Calculated properties

tetragonal lanthanum boride (LaB2) (I4/mmm) | DFT-PBE (remark: doubtful: the cell is unstable against strain in DFT) | elastic constant C11: 124.4 GPa | elastic constant C12: 43.67 GPa | elastic constant C13: 14.73 GPa | elastic constant C33: 169.6 GPa | elastic constant C44: -28.24 GPa
trigonal magnesium zinc oxide (MgZnO2) (P3m1), -0.8% axial strain in the [11-20] direction | DFT-PBE | a: 3.301 Å | c-axis length: 5.220 Å | theoretical density: 4.124 g/cm³ | ⟨d_NN⟩: 1.993 Å | shortest O–neighbor distance in the first coordination shell: 1.982 Å | longest O bond length in the first coordination shell: 2.008 Å
14H-silicon carbide | PBE0@PBE | computed band gap: 3.4 eV [measured: SiC (phase not stated): band gap 3.23 eV (one of several polytypes)]
rhombohedral magnesium zinc oxide (Mg3Zn2O5) (R-3m), under +1.12% shear between [1-100] and [11-20] | vdW-DF2 | energy relative to the unstrained structure: 0.330 meV/atom | shear stress component: 0.966 GPa
CsCl-type cobalt aluminide | DFT-PBE | density of states within about 0.2 eV of the Fermi energy: 0.431 states/eV per atom | average band velocity magnitude at E_F: 2.776 10⁵ m/s | G_VRH: 110.2 GPa | Hill-averaged Young's modulus: 274.9 GPa | elastic constant C11: 281.4 GPa | elastic constant C12: 131.1 GPa [measured: Young's modulus 294 GPa (B2)]
cubic intermetallic KTl2Bi (Fm-3m) | SevenNet-0 (machine-learned potential) | lowest q = 0 optical phonon frequency ν_opt (minus sign if imaginary): 45.39 1/cm
tetragonal Ge2ZrTiO6 (P4/mmm) | DFT (LDA) | lowest q = 0 optical phonon frequency ν_opt (minus sign if imaginary): -271.2 1/cm
trigonal Cd3S2Se (P3m1), -3% biaxial strain parallel to (0001) | Stillinger-Weber (force field) | lowest q = 0 optical phonon frequency ν_opt (minus sign if imaginary): 70.55 1/cm
monoclinic Ga3PAsSb (Cm), with the lattice vectors of In3PAsSb | DFT-PBEsol | computed band gap: 0.0 eV
tetragonal intermetallic MnCoPd3Ni3 (P-4m2) | DFT-PBEsol | net magnetic moment μ: 1.1 μB per atom
monoclinic SnGeSiO6 (P2) | DFT-PBEsol | effective mass of electrons: 0.50 m0
rhombohedral GaInPAs (R3m), +1% biaxial strain parallel to (0001) | r2SCAN+D3(BJ) | cell volume per atom: 24 A^3/atom
monoclinic ruthenium iron sulfide (RuFeS4) (P2/m), +1.5% biaxial strain parallel to (010) | DFT-PBEsol | energy relative to the unstrained structure: 6.582 meV/atom | mean in-plane stress (negative in compression): 5.037 GPa
rhombohedral KLuS2 (potassium lutetium sulfide) (R-3m) | HSE06@PBE | computed band gap: 3.4 eV [measured: optical gap 4.03 eV (at room temperature, by photoluminescence excitation, on Eu-doped single-crystalline platelets)]
hexagonal Pd4GeTi (P-6m2) | SevenNet-l3i5 (machine-learned potential) | formation energy per atom: -0.6 eV/atom
rhombohedral thallium manganese fluoride (Tl3MnF6) (R-3) | DFT-r2SCAN | net magnetic moment μ: 0.4 μB per atom
rhombohedral aluminum indium oxide (AlIn3O6) (R32), R3 site ordering, fraction of unlike pairs = 38% | SevenNet-0 (machine-learned potential) | incompressibility: 161 GPa
tetragonal tin lead titanium oxide (SnPbTi2O6) (P4mm) | DFT-PBE | theoretical density: 6.110 g/cm³ | ⟨d_NN⟩: 1.977 Å | a: 5.415 Å | c-axis length: 4.797 Å
Bi2AuCuS4 (Pm), +1.5% biaxial strain in the (001) plane, other dimensions held | PBE+D3 (remark: doubtful: the gap is so narrow that the bands may be crossed or inverted) | computed min. direct gap: 0.134 eV
cubic perovskite lead metastannate, pressurized to 4 GPa | PET-OMat-S (machine-learned potential) | cell volume per atom: 14 A^3/atom [measured: PbSnO3 (Fd-3m) at ambient pressure: volume 15.39 Å³/atom (diffraction)]
Sr2HfTiO6 (P4/mmm), +1% uniaxial strain along [110] | DFT-PBEsol | a: 5.677 Å | c-axis length: 4.025 Å | theoretical density: 6.371 g/cm³ | ⟨d_NN⟩: 2.144 Å | shortest Hf–neighbor distance in the first coordination shell: 2.013 Å | longest Hf bond length in the first coordination shell: 2.074 Å
Ta3SbN4O4 (Cm) | LDA+U (remark: doubtful) | orientationally averaged effective hole mass (harmonic average): 1.112 m0
tetragonal hafnium vanadium nitride (HfVN2) (P4/mmm) | WC (remark: doubtful) | net magnetic moment μ: 0.2 μB per atom
tetragonal hafnium tantalum carbide (HfTa2C3) (I4/mmm) | DFT-r2SCAN | density of states within about 0.2 eV of the Fermi energy: 0.271 states/eV per atom
HgSiO3 (C2/m), at 6 GPa | DFT-PBEsol | computed band gap: 0.5 eV
Sc2Ge2S5, two-dimensional crystal | DFT-PBEsol | VBM depth below vacuum: 5.9 eV
cubic Sr4Cl5F3 (P-43m), with the lattice vectors of Ca4Cl5F3 | HSE06@PBE | computed min. direct gap: 6.931 eV
cubic cesium cadmium lead bromide (Cs2CdPbBr6) (Fm-3m), -1% biaxial strain parallel to (001) | PET-OMat-S (machine-learned potential) | energy relative to the unstrained structure: 1.158 meV/atom | mean in-plane stress (negative in compression): -0.483 GPa
tetragonal lanthanum titanium gallium oxide (La2TiGaO6) (P4/mmm), pressurized to 15 GPa | DFT-HSE06 | net magnetic moment μ: 0.1 μB per atom
tetragonal hafnium zirconium cobalt boride (HfZrCo6B) (P4mm) | vdW-DF-cx | net magnetic moment μ: 0.3 μB per atom
tetragonal scandium aluminum nitride (ScAlN2) (P4/mmm), pressurized to 9 GPa | PBE0 | computed min. direct gap: 2.485 eV
Si3Ge2Sn (P3m1), +1% biaxial strain in the (0001) plane | PET-MAD-S 1.6 (machine-learned potential) (remark: without LO-TO splitting) | ω_max(Γ): 468 1/cm